vdW-DF2 gives SiGeO₄ (#82) a single-crystal elastic constant C33 of 66.41 GPa, a single-crystal elastic constant C44 of 25.38 GPa, a Poisson's ratio (Voigt–Reuss–Hill average) of 0.198, a longitudinal sound velocity vl (polycrystalline) of 4.612 km/s, an isotropic aggregate VS of 2.829 km/s and a Debye characteristic temperature from elastic data of 369.9 K.
HSE06 gives ZnNi₅ (#155) (remark: doubtful: the run may have ended in a false, metastable or unconverged electronic or spin state) a magnetization M of 0.59 μ_B/atom.
MS-B86bl gives Ru₇Rh₂Ni (#156) (-1.5% (0001) biaxial strain) a calculated energy band gap of 0.00 eV.
HSE06 predicts that PtCuGaCd (#216) (remark: without LO-TO splitting) has a highest optical phonon frequency at Γ of 166 1/cm.
SevenNet-l3i5 (machine-learned potential) gives Cu2HgSiSeS2Te (Cm) (+1% uniaxial strain along [001]) a strain energy of 0.316 meV atom⁻¹ and a uniaxial stress (tension positive) of 0.451 GPa.
rev-vdW-DF2 predicts that Co₂S (#63) (at 4 gigapascals) has an average volume per atom of 13.0 Å^3/atom.
PET-OMat-S (machine-learned potential) predicts that Lu₃RuGa₂Zn₃ (#189) (keeping the Sc₃RuGa₂Zn₃ lattice) has a Hill shear modulus of 36.41 GPa, a polycrystalline Young's modulus (Hill) of 98.47 GPa, a single-crystal elastic constant C11 of 141.0 GPa, a single-crystal elastic constant C12 of 79.42 GPa, a single-crystal elastic constant C13 of 104.6 GPa and a single-crystal elastic constant C33 of 153.3 GPa.
HISS predicts that Pd₃PtNi₆ (#6) (18% unlike-species pairs, Pm ordering) (remark: doubtful: it includes the strain energy of another functional's geometry) has a ΔE relative to the Pm ordered structure (54% unlike pairs) of -11.55 meV atom⁻¹.
MACE-MPA-0 (machine-learned potential) gives BaZnSb2 (P4/nmm) an E_form of -0.61 eV atom⁻¹.
PET-OMat-S (machine-learned potential) gives Ni2Pd4Au3In3 (P3m1) an E_form of -0.23 eV atom⁻¹.
r²SCAN gives YF3 (P63/mmc) a CBM effective mass of 2.38 m_e.
r²SCAN predicts that SrCaMn₈As₄ (#10) (remark: doubtful: the cells may be in different spin or electronic states, so their differences needn't come from the stated change) has a mean density of states in a window of roughly ±0.4 eV centred on EF of 0.577 states/eV per atom, a spin polarisation near the Fermi level of -23.67 % and a maximum local spin moment of 3.775 Bohr magnetons.
r²SCAN predicts that Lu₄Sc₂RhO₁₂ (#1) has a CBM effective mass of 1.21 m_e.
LDA predicts that Ag₃AsS₄ (#31) (-1% (100) biaxial strain) has a calculated minimum direct band gap of 0.493 eV.
DSH gives Tl₂SeCl₄Br₂ (#139) (+3% (001) biaxial strain) a calculated minimum direct band gap of 3.974 eV.
GGA-PBEsol predicts that Sr₃LiPd₃ (#63) (sheared by +5.4% between the [010] and [100] axes) has a mean density of states in a window of roughly ±0.4 eV centred on EF of 0.423 states/eV per atom, a strain energy of 5.271 meV atom⁻¹ and a shear stress component of 1.274 GPa.
MACE-MPA-0 (machine-learned potential) gives RePt₂ (#141) an average volume per atom of 15.4 Å^3/atom.
v2-sregTM predicts that Co₂Ni₃Pt₃Al₄ (#6) has a mean density of states in a window of roughly ±0.4 eV centred on EF of 0.659 states/eV per atom, a spin polarisation near the Fermi level of -27.53 % and a maximum local spin moment of 1.603 Bohr magnetons.
HSE06 predicts that V₂Re₇ (#164) (-1.6% (0001) biaxial strain) has a calculated energy band gap of 0.00 eV.
PBEsol+DMFT gives hexagonal MoP a largest screened d-shell local moment in the paramagnetic phase of 0.030 Bohr magnetons, a maximum equal-time d-shell moment of 1.715 Bohr magnetons and a quasiparticle mass renormalisation of 1.092.
r²SCAN gives cubic ZrPt₃ an average volume per atom of 16.3 Å^3/atom. When it is measured, the volume is 15.88 Å³/atom (diffraction).
r2SCAN+D3(BJ) gives C₁₃H₆S₁₂ (#2) an average volume per atom of 15.0 Å^3/atom. Measurements on it find a volume of 15.35 Å³/atom (150 K, diffraction).
GGA-PBEsol gives CoAg₂Cu₂ (#139) (+1% (001) biaxial strain) a magnetization M of 0.29 μ_B/atom.
HISS gives Ti2TaNbCo2Al10 (I4/mmm) an average volume per atom of 14.8 Å^3/atom.